Computed values

When GaAlSrPo4 [No. 23] is calculated with PET-MAD-S 1.6+D3(BJ) (machine-learned potential) (remark: without LO-TO splitting), the highest zone-center phonon is 303 cm-1.
We ran PET-MAD-S 1.6 (machine-learned potential) on wurtzite GaAs [P63mc] (+2.25% shear strain between [0001] and [11-20]) (remark: without LO-TO splitting) and found that its highest zone-center phonon is 261 cm-1. Measurements on GaAs (P63mc) find a highest zone-centre phonon of 267 cm⁻¹ (nanostructure, Raman scattering at room temperature).
We ran HSE06+D3(BJ) on Ta2Se [P4/nmm] (-1.6% uniaxial strain along [110]) (remark: without LO-TO splitting) and found that its highest zone-center phonon is 234 cm-1.
When CuAl2-type CuIn2 [No. 140] (+4.5% shear strain between [001] and [100]) is calculated with DFT-PBEsol (remark: without LO-TO splitting), the highest zone-center phonon is 174 cm-1.
When RhLaH6 [No. 166] is calculated with DFT-r2SCAN (remark: without LO-TO splitting), the highest zone-center phonon is 2012 cm-1.
When IrCoLuGe2 [No. 119] (+1.5% biaxial strain in the (001) plane) is calculated with DFT-r2SCAN (remark: without LO-TO splitting), the highest zone-center phonon is 301 cm-1.
We ran HSE06+D3 on beryllium sulfide (BeS) [No. 164] (-2% biaxial strain in the (0001) plane) (remark: without LO-TO splitting) and found that its highest zone-center phonon is 652 cm-1.
When V2NiSi [P4/mmm] is calculated with DFT-PBEsol (remark: without LO-TO splitting), the highest zone-center phonon is 392 cm-1.
We ran DFT-PBEsol on InPd2F8 [No. 12] (+1% uniaxial strain along [010], other dimensions held) (remark: without LO-TO splitting) and found that its highest zone-center phonon is 578 cm-1.
When lanthanum vanadate (LaVO4) [No. 50] is calculated with DFT-PBEsol (remark: without LO-TO splitting), the highest zone-center phonon is 804 cm-1. When LaVO4 (P21/c) is measured, the highest zone-centre phonon is 882 cm⁻¹ (single crystal, polarized Raman).
When rock-salt yttrium nitride is calculated with WC (remark: without LO-TO splitting), the highest zone-center phonon is 186 cm-1.
When CuAuCa [No. 44] is calculated with PET-OMAD-S (machine-learned potential) (remark: without LO-TO splitting), the highest zone-center phonon is 207 cm-1.
We ran r2SCAN+D3(BJ) on SnGe2O6 [P-31m] (remark: without LO-TO splitting) and found that its highest zone-center phonon is 762 cm-1.
When orthorhombic perovskite potassium niobate (+0.8% biaxial strain in the (010) plane) is calculated with DFT-r2SCAN (remark: without LO-TO splitting), the highest zone-center phonon is 607 cm-1. In the lab, unstrained KNbO3 (orthorhombic perovskite, Amm2) shows a highest zone-centre phonon of 600 cm⁻¹ (ceramic, 300 K, Raman).
We ran DFT-r2SCAN on Co8Pd [No. 139] (+2% biaxial strain in the (001) plane) (remark: without LO-TO splitting) and found that its highest zone-center phonon is 256 cm-1.
When CuNiRhZr [No. 47] (+4.5% uniaxial strain along [001], other dimensions held) is calculated with DFT-HSE06 (remark: without LO-TO splitting), the highest zone-center phonon is 205 cm-1.
We ran HISS on ScYO2 [No. 166] (at 12 GPa) (remark: without LO-TO splitting) and found that its highest zone-center phonon is 720 cm-1.
When Co2PbGe2 [P-3m1] is calculated with HISS (remark: without LO-TO splitting), the highest zone-center phonon is 349 cm-1.
We ran DFT (LDA) on SnPbSSe [No. 10] (+1.6% biaxial strain in the (010) plane) (remark: without LO-TO splitting) and found that its highest zone-center phonon is 205 cm-1.
We ran PET-OMAD-S (machine-learned potential) on CdHgZn3Te5 [Imm2] (remark: without LO-TO splitting) and found that its highest zone-center phonon is 191 cm-1.
We ran PET-OMat-S (machine-learned potential) on CuCNSe [No. 186] (remark: without LO-TO splitting) and found that its highest zone-center phonon is 2173 cm-1.
We ran DFT-HSE06 on VNa3S2Se2 [No. 42] (remark: without LO-TO splitting) and found that its highest zone-center phonon is 491 cm-1.
We ran DFT-HSE06 on rutile vanadium dioxide [No. 136] (remark: without LO-TO splitting) and found that its highest zone-center phonon is 795 cm-1. As measured, VO2 (low-temperature phase, P21/c) has a highest zone-centre phonon of 710 cm⁻¹ (infrared-active, E perpendicular to a_m, infrared spectroscopy).
When Sn2HfO6 [No. 162] is calculated with DFT-r2SCAN (remark: without LO-TO splitting), the highest zone-center phonon is 725 cm-1.
When AlIn5P5As [No. 156] is calculated with DFT-PBEsol (remark: without LO-TO splitting), the highest zone-center phonon is 430 cm-1.
When SrBaNBr [No. 160] is calculated with PET-OMAD-S (machine-learned potential) (remark: without LO-TO splitting), the highest zone-center phonon is 355 cm-1.
We ran DFT-PBEsol on Al2In3P2Sb3 [No. 160] (remark: without LO-TO splitting) and found that its highest zone-center phonon is 331 cm-1.
We ran DFT-HSE06 on copper indium oxide (CuInO2) [No. 166] (on the lattice of CuTlO2) (remark: without LO-TO splitting) and found that its highest zone-center phonon is 606 cm-1. Measurements on unstrained CuInO2 (3-layer polytype, R-3m) find a highest zone-centre phonon of 678 cm⁻¹ (powder, Raman).
When AlPd5Hf [No. 123] is calculated with SevenNet-0 (machine-learned potential) (remark: without LO-TO splitting), the highest zone-center phonon is 304 cm-1.
When Al2In3As5 [No. 160] (at 4 GPa) is calculated with DFT-r2SCAN (remark: without LO-TO splitting), the highest zone-center phonon is 389 cm-1.
We ran DFT-r2SCAN on AgCs4I3 [No. 65] (remark: without LO-TO splitting) and found that its highest zone-center phonon is 65 cm-1.
When KRbCsP [No. 216] is calculated with PBEsol+D3 (remark: without LO-TO splitting), the highest zone-center phonon is 122 cm-1.